Simulation summary

r²SCAN gives Ni3MnFe2O8 (space group R-3m) a calculated band gap of 0.73 eV. HSE gives KCuHfSe3 (space group Cmcm) a calculated smallest direct band-gap energy E_g,dir of 1.15 eV. Measurements on KCuHfSe3 (P21/m) find a band gap of 1.3 eV (powder, diffuse reflectance).